Calculated properties

When substitutional copper on the iron site (CuFe) in cubic FePtNi6 (space group Fm-3m, No. 225) (substituted fraction x = 1/4) is calculated with AM05, the density of states within about 0.4 eV of the Fermi level is 1.187 states/eV per atom, the spin polarisation near the Fermi level is -53.93 %, the net spin moment of the cell is 24.98 μB and the largest spin moment on one atom is 2.948 μB. Measurements on GeO2 (P42/mnm) find a = 4.395, c = 2.859 Å (rutile) and a density of 6.239 g/cm³ (α, tetragonal, 293 K). When rutile GeO2 (space group P4_2/mnm, No. 136) is calculated with PBEsol, the lattice constant a is 4.435 Å, the lattice constant c is 2.893 Å, the density is 6.106 g/cm³, the mean distance to the nearest neighbour is 1.890 Å and the shortest distance between two atoms is 1.890 Å. We ran rVV10+SOC on cubic Pb4SeS3 (space group Pm-3m, No. 221) and found that its volume is 28.0 Å³ per atom. When orthorhombic HfZrN (space group Pmn2_1, No. 31) is calculated with r2SCAN, the lattice constant a is 3.268 Å, the lattice constant b is 5.465 Å and the lattice constant c is 5.284 Å. When a (100) slab of tetragonal Cs2PdI6 (space group I4/mmm, No. 139) (film 17.7 angstroms in thickness) is calculated with PBEsol, the electron affinity is 5.46 eV. We ran PBEsol on monoclinic PbSi5GeC5 (space group Cm, No. 8) and found that its formation energy is 0.38 eV per atom. As measured, Ca3GeO (Imma) has an optical gap of 0.8 eV (from a Tauc plot for a direct gap, at room temperature, by diffuse reflectance, on a pressed powder). We ran HSEsol on orthorhombic Ca3GeO (space group Imma, No. 74) and found that its calculated band gap is 0.65 eV. We ran PBE+D3(BJ) on substitutional gallium on the mercury site (GaHg) (site 2 of 3) in hexagonal HgS (space group P6_3mc, No. 186) (substituted fraction x = 1/18) and found that its calculated gap between filled and empty levels is 0.000 eV. We ran BLYP on a neutral vacant sulfur site (VS) (site 1 of 2) in a sheet of Zr2S2SeTe (periodic cell with 36 atoms) and found that its work function is 4.43 eV. When a (111) slab of cubic TaRu3 (space group Pm-3m, No. 221) (film 8.9 angstroms in thickness) is calculated with PBEsol, the surface energy is 2.63 J/m². When a sheet of HfSSe (space group P3m1) (2 layers) is calculated with r2SCAN+rVV10 (remark: doubtful), the ionization energy is 5.94 eV. We ran PBEsol on a slab model of the (001) surface of ZrPt (≈8 Å thick, Pt → Al substitution at the outermost Pt sites) and found that its mean distance to the nearest neighbour is 2.730 Å, its height between the outermost atoms is 6.780 Å and its distance from a replaced site to the nearest atom of the rest of the film is 2.755 Å. We ran HSE06 on substitutional sodium on the magnesium site (NaMg) in tetragonal Rb2Mg2SbBi (space group P4mm, No. 99) (substituted fraction x = 1/8) and found that its calculated widest gap near the Fermi level is 0.788 eV, its calculated gap between filled and empty levels is 0.246 eV, its net spin moment of the cell is 1 μB and its largest spin moment on one atom is 0.231 μB. We ran r2SCAN+D3(BJ) on a slab model of the (010) surface of Si2N2O (≈8 Å thick, N → P substitution at the outermost N sites) and found that its ionization energy is 5.69 eV. We ran PBE+D3 on monoclinic SiS2 (space group P2_1/c, No. 14) and found that its hole mass (harmonic mean over directions) is 1.379 m_e. When trigonal ZnAl2 (space group P-3m1, No. 164) is calculated with MACE-MPA-0 (machine-learned potential), the volume is 16.2 Å³ per atom.